Calculated properties

Crystal & Symmetry & Case & Theory & Remark & Calculated band gap [eV] & expt. \\
\hline
Cu2SnS3 & Cc & - & DFT-HSE06 & - & 0.58 & - \\
SnPtTe4 & - & (110) film, about 11 Å thick ({100} on the underlying cubic axes), with Zr for the outermost Pt & DFT-PBEsol & - & 0.24 & - \\
GeSiCSn(11$\bar{2}$0) surface & R3m & 5.6 Å thick film & DFT-PBE & - & 0.00 & - \\
rhombohedral chromium tribromide & - & isolated sheet, 2L & DFT-HSE06 & - & 2.86 & bulk CrBr3 (R-3): optical gap 1.48 eV (1.6 K, photoluminescence) \\
tantalum pentoxide (Ta$_2$O$_5$) & Cmmm & - & DFT-PBEsol & - & 2.09 & Ta2O5 (phase not stated): band gap 4.0 eV (approximate) \\
Ga$_2$TeSe & P3m1 & - & HSE06@PBE & - & 0.92 & GaTe0.5Se0.5 (alloy, monoclinic, C2/m): band gap 1.8 eV (nanostructure, photoluminescence) \\
Ba$_2$AgSb & Fm$\bar{3}$m & - & PBE+D3(BJ) & - & 0.20 & - \\
c-boron phosphide & - & - & DFT-PBEsol & - & 1.12 & band gap 2.0 eV (adamantine, 300 K) \\
TaNbO$_5$ & P2/m & - & DFT-PBEsol & - & 2.69 & - \\
In$_5$GaAl$_3$Sb$_3$As$_6$ & P31m & - & DFT-r2SCAN & doubtful: the gap is so narrow that the bands may be crossed or inverted & 0.13 & - \\
diamond (carbon) & - & (110)-oriented surface, 3.8 Å film with H-terminated surfaces & vdW-DF2 & - & 3.52 & bulk C (diamond, Fd-3m): band gap 5.45 eV \\
In$_2$PAs & I$\bar{4}$2d & - & DFT-PBE & - & 0.20 & - \\
zincblende indium phosphide(110) surface & F$\bar{4}$3m & 4.2 Å thick film & HSE06@PBE & - & 2.46 & bulk InP (F-43m): band gap 1.35 eV (300 K) \\
B1 zirconium carbide(110) surface & - & 10.0 Å thick film & DFT-PBE & - & 0.00 & - \\
Cs$_2$SnI$_4$Cl$_2$ & I4/mmm & - & rSCAN & - & 0.86 & - \\
calcium carbide (CaC$_2$) & I4/mmm & (001)-oriented surface, 9.5 Å thick film & DFT-r2SCAN & - & 2.12 & - \\
InGaO3 & R3c & - & DFT-HSE06 & - & 3.10 & InGaO3 (β-Ga2O3 type, C2/m): band gap 3.3 eV (approximate) \\
Ge$_4$SnSiN$_8$ & I$\bar{4}$ & - & GLLB-SC & - & 2.71 & - \\
Ga$_2$AlAs$_3$(11$\bar{2}$0) surface & P3m1 & 6.1 Å thick film & DFT-PBE & - & 0.35 & - \\
vacancy-ordered double perovskite Cs2SnCl6 & Fm-3m & (111) surface, 18.6 Å film & HSE06@PBE & - & 4.04 & bulk Cs2SnCl6 (Fm-3m): optical gap 4.39 eV (powder, UV-vis absorption edge) \\
InAlN$_2$(010) surface & Pmn2$_1$ & 5.9 Å thick film & DFT (LDA) & - & 0.00 & Al0.5In0.5N (alloy, wurtzite, P63mc): optical gap 2.56 eV (film, sputtered on sapphire, degenerate n-type 10^20-10^21 cm-3, Burstein-Moss shifted) \\
Ta$_2$VC$_3$ & I4/mmm & - & WC & - & 0.00 & - \\
1T-PtSe2 & P-3m1 & sheet, 1 layer & MS2 & - & 1.48 & PtSe2 (1T, P-3m1): optical gap 0.75 eV (few layers, 2 layers, 300 K, spectroscopic ellipsometry) \\
Li4OI2 & I4/mmm & sheet, 2 layers & HSE06@PBE & - & 5.53 & - \\
rutile GeO2 & P42/mnm & - & PBE+D3(BJ) & - & 1.64 & band gap 4.68 eV (rutile, 10 K, optical absorption) \\
stishovite (silica) & P4$_2$/mnm & (100)-oriented surface, 6.3 Å thick film & HSEsol & - & 6.36 & bulk SiO2 (P42/mnm): optical gap 8.75 eV (single crystal, 290 K, optical absorption threshold) \\
WC-type tantalum carbide(11$\bar{2}$0) surface & - & 7.6 Å thick film & RPBE & - & 0.00 & - \\
wurtzite MgTe & P63mc & (10-10) surface, 4.0 Å film & HSE06@PBE & - & 3.67 & bulk MgTe (β, wurtzite, P63mc): band gap 3.49 eV (direct) \\
SnSi3Ge2N8 & Pm & - & HSE06@PBE & - & 3.99 & - \\
Hf$_2$ZrS$_4$Te$_2$ & C2/m & isolated sheet, 2L & PBE+D3(BJ) & - & 0.28 & - \\
InAl$_3$As$_4$ & Amm2 & - & DFT-r2SCAN & - & 1.57 & - \\
chalcopyrite copper indium diselenide(110) surface & I$\bar{4}$2d & 8.2 Å thick film & DFT-HSE06 & - & 1.57 & bulk CuInSe2 (chalcopyrite, I-42d): band gap 1.0 eV (direct) \\